Simulation summary

InScO3 (R3c)
functional: PBEsol0
computed Eg: 5.08 eV

VCrTe3 (R-3)
functional: hybrid DFT (HSE06)
computed Eg: 0.00 eV

Mg3H2Cl4, (100) thin film, ~7 Å thick, indexed on the ordered crystal's axes, outermost Cl replaced by Br
functional: DFT-PBEsol
computed Eg: 4.17 eV

magnesium metasilicate (R3c)
functional: DFT-PBEsol
computed Eg: 5.41 eV
measured: MgSiO3 (enstatite, Pbca): band gap 8.8 eV (300 K, normal-incidence specular reflectance)

α-germanium telluride (11-20) surface, 10.4 Å thick film
functional: DFT-PBEsol
computed Eg: 0.45 eV
measured: bulk GeTe (R3m): optical gap 0.8 eV (crystalline, approximate absorption edge, probably Burstein-shifted above the true gap)

ordered Si0.5Ge0.5 (C2/m)
functional: DFT-PBEsol
computed Eg: 0.45 eV
measured: Si0.5Ge0.5 (alloy, amorphous): optical gap 1.45 eV (film, hydrogenated a-Si,Ge:H, about 50 at.% Ge, glow discharge, Tauc plot)

YScAlN3 (100) surface (C2/m), 9.6 Å thick film
functional: DFT-PBE
computed Eg: 0.80 eV

CsHClF (010) surface (Ima2), 3.4 Å thick film
functional: LAK
computed Eg: 5.75 eV

α-cristobalite-like CO2 (P41212)
functional: hybrid DFT (HSE06)
computed Eg: 8.89 eV

ordered SnS0.5Se1.5 (P-3m1)
functional: hybrid DFT (HSE06)
computed Eg: 1.19 eV

PbSeO3 (P21/m), (001) surface, 6.4 Å film
functional: HSE06@PBE
computed Eg: 4.96 eV
measured: bulk PbSeO3 (P21/m): band gap 3.17 eV

zinc-blende GaP (F-43m), (110) surface, 11.7 Å film
functional: GLLB-SC
computed Eg: 2.16 eV
measured: bulk GaP (cubic, F-43m): band gap 2.26 eV (300 K)

β-silicon nitride (0001) surface (P6_3/m), 4.4 Å thick film
functional: DFT-PBEsol
computed Eg: 1.25 eV
measured: bulk Si3N4 (amorphous): band gap 5.0 eV (298 K)

tungsten dioxide, (100) thin film, t ≈ 10 Å, outermost O atoms replaced with S
functional: DFT-PBE
computed Eg: 0.00 eV

Ga2Al2P3As (Amm2)
functional: DFT-PBEsol
computed Eg: 1.28 eV

Mg2HgZnTe4 (11-20) surface (R3m), 11.4 Å thick film
functional: RPBE
computed Eg: 1.69 eV

zuktamrurite (iron diphosphide)
functional: DFT-PBEsol
computed Eg: 0.38 eV
measured: band gap 0.37 eV

GaSe, sheet
functional: DFT (r2SCAN)
computed Eg: 2.34 eV

CSi4 (110) surface (C2/m), 9.5 Å thick film
functional: DFT-PBE
computed Eg: 0.00 eV
measured: Si0.8C0.2 (alloy, amorphous): band gap 2.0 eV (film, plasma-deposited from SiH4 and C2H4)

BaSrHf2O6 (Cmmm)
functional: DFT-PBE
computed Eg: 3.62 eV

InGaAlAs3 (11-20) surface (P3m1), 4.2 Å thick film
functional: hybrid DFT (HSE06)
computed Eg: 2.38 eV

Li2PtF6 (P42/mnm), (001) surface, 9.2 Å film
functional: DFT-PBEsol
computed Eg: 2.40 eV

zinc-blende copper(I) chloride (F-43m)
functional: DFT-PBEsol
computed Eg: 0.55 eV
measured: band gap 3.4 eV (0 K)

c-silicon
functional: DFT-PBE
computed Eg: 0.61 eV
measured: band gap 1.12 eV (diamond structure)

Nb3VC2 (11-20) surface (P3m1), 4.6 Å thick film
functional: hybrid DFT (HSE06)
computed Eg: 0.00 eV

yttrium phosphate, (100) thin film, t ≈ 10 Å, outermost O atoms replaced with S
functional: DFT (LDA)
computed Eg: 2.62 eV

titanium orthosilicate (P2)
functional: r2SCAN+rVV10
computed Eg: 4.53 eV

K2HgO2 (I4/mmm)
functional: HSE06@PBE
computed Eg: 3.58 eV

lithium antimonide (11-20) surface (P6_3/mmc), 11.4 Å thick film
functional: HSE06@PBE
computed Eg: 1.17 eV
measured: bulk Li3Sb (α, Na3As type, P63/mmc): band gap 1.0 eV (thermal gap, approximate)

Zn2STe (P3m1)
functional: hybrid DFT (HSE06)
computed Eg: 1.30 eV
measured: ZnS0.5Te0.5 (alloy): band gap 2.36 eV

ordered PbS0.5Se0.5 (11-20) surface (R-3m), 6.4 Å thick film
functional: hybrid DFT (HSE06)
remark: doubtful: the step to a band edge, which was taken from another method's bands, may not hold here
computed Eg: 0.00 eV
measured: bulk PbS0.5Se0.5 (alloy, Fm-3m): band gap 0.33 eV (300 K)

CaMg2Bi2 (11-20) surface (P-3m1), 4.8 Å thick film
functional: hybrid DFT (HSE06)
computed Eg: 1.71 eV